Calculated properties

## Sr2BiSbO4BrCl (Pm)
LAK results
remark: doubtful: it includes the strain energy of another functional's geometry
formation energy from the elements: -2.30 eV/atom

## Ca2Ir2In (P4/mbm)
r2SCAN results
cell length a: 6.918 Å
unit-cell edge length c: 4.563 Å
mass density: 8.810 g/cc
avg. NN distance rNN: 2.740 Å
shortest interatomic distance: 2.474 Å

## Mn2FeB2 (P4/mbm), (1 0 1) surface, 9.0 Å thick film
HSE06 results
magnetic moment per atom: 1.58 μ_B/atom

## Cu7Ge (Immm)
PBEsol results
cell volume per atom: 11.7 Å^3/atom

## HfTaSnSe6 (P3m1)
BEEF-vdW results
DOS near EF (about ±0.4 eV): 0.259 states/eV per atom

## Sc6InN7 (R-3), neutral Sc vacancy, 28-atom host supercell
r2SCAN results
mean radial shift ⟨Δr⟩ of the defect's first neighbours (negative if inward): 0.149 Å
max. displacement of host atoms: 0.170 Å

## CaI2 (R-3m)
HSE06+D3 results
cell length a: 4.519 Å
unit-cell edge length c: 21.63 Å
mass density: 3.827 g/cc
avg. NN distance rNN: 3.144 Å
mean interlayer distance: 7.211 Å
experiment: CaI2 (P-3m1): density = 4 g/cm³ (298 K)

## MnGa2Se4 (I-4), substitutional Al on the Mn site, 1/5 substitution
PBEsol results
computed largest spacing between adjacent energy levels near the Fermi level: 0.671 eV
computed electronic gap between occupied and empty levels: 0.000 eV
experiment: undoped MnGa2Se4 (I-4): band gap = 2.5 eV (single crystal, 298 K, optical absorption edge)

## Ni6In2Sn3Sb (Pmm2)
r²SCAN+rVV10 results
DOS near EF (about ±0.4 eV): 0.552 states/eV per atom

## Cs2PoI6 (Fm-3m), (111) surface, 13.5 Å film
LDA results
computed Eg: 1.61 eV

## Ni5Sn (Cmmm), (1 0 0) surface, 3.7 Å thick film
r2SCAN results
remark: doubtful
magnetic moment per atom: 0.47 μ_B/atom

## TiNb2Si2 (P4/mbm), (1 0 1) surface, 9.2 Å thick film
r²SCAN+SOC results
DOS near EF (about ±0.2 eV): 0.500 states/eV per atom

## Ge2Si2C (Cm), neutral Ge vacancy (next to 1 C), 50-atom cell, from the pure elements
SevenNet-0 (machine-learned potential) results
formation energy E_f: 1.15 eV

## HPbOI, substitutional P on the O site in a sheet, dopant: P, 16.7%
HSEsol results
remark: doubtful
work function φ: 5.27 eV

## SrHgO2, (11-20) slab, roughly 12 angstroms thick
PBEsol results
CBM depth below vacuum: 2.43 eV

## Sr2FeNiO6 (Fm-3m), neutral Fe on the Ni site, 40-atom host supercell
r2SCAN results
remark: doubtful
DOS near EF (about ±0.4 eV): 0.352 states/eV per atom
spin polarisation near the Fermi level: -14.05 %
net spin magnetic moment per cell: 20.52 Bohr magnetons

## GaGe3C3N (Pm)
HSE06 results
bulk modulus B: 195 GPa

## V7Ru (Im-3m), neutral Ru on the vanadium site (next to 8 V), 32-atom host supercell
r2SCAN results
DOS near EF (about ±0.4 eV): 1.150 states/eV per atom

## BaAs (P-62m)
PBEsol results
remark: doubtful: the gap is so narrow that the bands may be inverted
harmonic average of the effective mass of holes over crystal directions: 0.650 m0

## Ti9VSi6 (P312), neutral Ti vacancy (site 1 of 4), 32-atom host supercell
HSE06 results
DOS near EF (about ±0.4 eV): 0.382 states/eV per atom
spin polarisation near the Fermi level: 0.96 %
net spin magnetic moment per cell: 2.754 Bohr magnetons
largest on-site spin moment: 1.104 Bohr magnetons

## Ca2Cu4Zn3Al (P-4m2), neutral Al-on-Cu antisite (site 3 of 3), 30-atom cell, from the pure elements
r²SCAN+D3(BJ) results
formation energy E_f: 0.09 eV

## Mg2SnSiP4 (I-4), (100) surface, 14.5 Å film
PBEsol results
ionization potential: 5.12 eV

## Fe3CoNi2Ge3 (Amm2)
r2SCAN results
magnetic moment per atom: 0.91 μ_B/atom

## TlCrOsO6 (P312), (11-20) surface, 5.1 Å thick film
HSE06 results
ionization potential: 7.23 eV